Simulation summary

Experimentally, PdSi (Pnma) has a = 5.65, b = 3.4, c = 6.15 Å (powder, X-ray diffraction, on the paper's own axes) and a density of 7.693 g/cm³ (MnP type, X-ray density). We ran DFT (LDA) on MnP-type PdSi [Pnma] and found that its unit-cell parameter a is 5.514 angstrom, its lattice constant b is 3.447 angstrom, its c is 6.035 angstrom, its ρ is 7.790 g cm⁻³ and its avg. NN distance rNN is 2.416 angstrom. Measurements on CoPt (P4/mmm) find a density of 15.5 g/cm³. When CoPt [P6₃/mmc] (spins ferromagnetic) is calculated with DFT-PBEsol, the unit-cell parameter a is 2.675 angstrom, the c is 8.429 angstrom, the ρ is 16.15 g cm⁻³ and the avg. NN distance rNN is 2.613 angstrom.